{"compound": "ordered Sn0.25Ge0.5Si0.25", "space_group": "Cm, no. 8", "system": "uniaxial strain ε = -1.5% along [100]", "method": "PET-OMat-S (machine-learned potential)", "energy relative to the unstrained cell [meV/atom]": 2.026, "uniaxial stress, positive in tension [GPa]": -1.646}
{"compound": "silicon dioxide", "space_group": "C2/c, no. 15", "method": "PET-MAD-S 1.6 (machine-learned potential)", "volume [Å³/atom]": 14.4, "measured": "volume = 17.22 Å³/atom (diffraction)"}